First-principles data

TiNbN2 (P4/mmm) ((001) plane strained biaxially by -1.6%) was studied in DFT (PBEsol), where its volume equals 9.7 Å³ per atom.
A freestanding sheet of HfSeTe was studied in PET-OMat-S (machine-learned potential), where its lowest optical phonon at the zone centre (negative if imaginary) equals 68.48 cm⁻¹.
TaSe2 (R-3m) was studied in PBE+D3(BJ), where its volume equals 21.5 Å³ per atom. Experiment gives TaSe2 (P63/mmc) a volume of 21.58 Å³/atom (diffraction).
Within PBE0@PBE, low cristobalite (SiO2) (+2.4% axial strain along [100] at fixed cross-section) is found to have a calculated band gap of 8.11 eV. Experiment gives unstrained SiO2 (α-quartz, P3121) a band gap of 8.9 eV.
Within RPBE, KTaO3 (R-3) is found to have a hole mass (harmonic mean over directions) of 2.646 m_e.
Within PET-OMat-S (machine-learned potential), Co3PdGe4 (Pm) is found to have a lowest optical phonon at the zone centre (negative if imaginary) of 96.87 cm⁻¹.
FeCoNi2B4 (Pmm2) was studied in PET-OMat-S (machine-learned potential), where its lowest optical phonon at the zone centre (negative if imaginary) equals 151.6 cm⁻¹.
BaAl2HfO6 (P4/mmm) was studied in DFT (LDA), where its mean electron mass equals 0.50 electron masses.
VWSb2 (P-3m1) was studied in DFT (PBE), where its net moment equals 0.22 μB per atom.
Within DFT (r2SCAN), La2NiSiO6 (P4/mmm) (P = 9 GPa) (remark: not the ground state) is found to have a density of states within about 0.2 eV of the Fermi level of 0.125 states/eV per atom, a spin polarisation near the Fermi level of -69.51 % and a largest spin moment on one atom of 1.478 μB.
ScAuZr2O6 (I-42m) was studied in DFT (PBEsol), where its calculated band gap equals 0.00 eV.
In2GaAlS6 (P-6m2) was studied in DFT (PBE), where its calculated smallest direct gap equals 0.207 eV.
Within DFT (PBE), InGa3AlP5 (Cm) (in the InGa3AlAs5 lattice) is found to have a mean electron mass of 0.04 electron masses.
Within DFT (r2SCAN), SrAlSn (P63/mmc) is found to have a lowest optical phonon at the zone centre (negative if imaginary) of 41.37 cm⁻¹.
Within DFT (PBEsol), antiperovskite Ca3SnO (Pm-3m) is found to have a volume of 21.8 Å³ per atom. Experimentally, Ca3SnO (Pm-3m) has a volume of 22.59 Å³/atom (diffraction).
Within DFT (PBEsol), gupeiite (Fe3Si) is found to have a net moment of 1.21 μB per atom. When it is measured, the saturation moment per atom is 1.2 μB (DO3, extrapolated to 0 K).
Within PET-OMAD-S (machine-learned potential), skutterudite LaOs4Sb12 (P = 8 GPa) is found to have a volume of 22.1 Å³ per atom.
K2PtC2 (P-3m1) was studied in DFT (PBEsol), where its mean electron mass equals 0.24 electron masses.
Within WC, In3Al3P5As (Pmm2) is found to have a calculated smallest direct gap of 1.271 eV.
Cr5Te8 (P-3m1) (P = 0.5 GPa) was studied in DFT (PBE), where its net moment equals 1.10 μB per atom. When CrTe1.6 (alloy, C2/m) at ambient pressure is measured, the saturation moment per atom is 0.9231 μB (saturation magnetization).
Within PBEsol+U, CdBe4SSe4 (Imm2) is found to have a volume of 18.3 Å³ per atom.
Within DFT (PBE), ZrTi2Mo2N5 (C2/m) (-3% biaxial strain in the (001) plane) is found to have a volume of 10.0 Å³ per atom.
Ag6Ti2CrF18 (P-3m1) was studied in PBE+U, where its energy of formation equals -2.45 eV per atom.
In2O (Pn-3m) was studied in revPBE (remark: without LO-TO splitting), where its top optical phonon equals 229 cm⁻¹.